orthorhombic HgCd4S5 in Imm2 was studied in DFT (PBEsol), where its formation energy from the elements equals -0.55 eV per atom. Within PET-MAD-S 1.6 (machine-learned potential), tetragonal Cd4MgSe2Te3 in I-4m2 is found to have a lowest q = 0 optical phonon frequency ν_opt (minus sign if imaginary) of 28.90 cm^-1. tetragonal mercury indium sulfide in P-42m was studied in HSEsol, where its calculated E_gap equals 1.82 eV. In the lab, HgIn2S4 (spinel, Fd-3m) shows a band gap of 2.0 eV (300 K, direct, optical). Within DFT (PBEsol), TaRuCoAl in P4mm is found to have a lowest q = 0 optical phonon frequency ν_opt (minus sign if imaginary) of 143.1 cm^-1. hexagonal MoTaS2Se2 in P-6m2 (biaxially strained by -2% in the (0001) plane) was studied in PBE+D3(BJ), where its density of electronic states g(E) within roughly 0.2 eV on either side of the Fermi level equals 0.531 states/eV per atom, its E(ε) − E(0) equals 12.51 meV per atom and its average in-plane normal stress (+ tensile, − compressive) equals -5.065 GPa. tetragonal VRuBa2O6 in P4/mmm (uniaxially strained by +2% along [110]) was studied in MACE-MPA-0 (machine-learned potential), where its mean atomic volume equals 13.3 Å³/atom. trigonal platinum disulfide in P-3m1 (uniaxially strained by -1.5% along [11-20]) was studied in HSE06 hybrid DFT, where its calculated E_gap equals 0.58 eV. Experiment gives unstrained PtS2 (P-3m1) a band gap of 0.7 eV (powder, quoted from Hulliger). tetragonal Ni9PtCo2 in P4/mmm was studied in DFT (PBEsol), where its mean atomic volume equals 10.8 Å³/atom. hexagonal cadmium telluride (biaxially strained by +3% in the (0001) plane) was studied in r2SCAN+rVV10, where its average electron effective mass equals 0.08 m_e. When unstrained CdTe (phase not stated) is measured, the electron mass is 0.096 m_e (zone-centre band edge, estimated for 0 K). cubic manganese aluminum in Pm-3m was studied in DFT (PBEsol), where its formation energy from the elements equals -0.22 eV per atom. Experimentally, MnAl (phase not stated) has a formation enthalpy of -0.225 eV/atom. Within DFT (PBEsol), trigonal NbMnP2 in P-3m1 is found to have a formation energy from the elements of -0.81 eV per atom. monoclinic VHf3O8 in C2/m (uniaxially strained by +2% along [010]) was studied in CHGNet 0.3.0 (machine-learned potential), where its mean atomic volume equals 12.2 Å³/atom.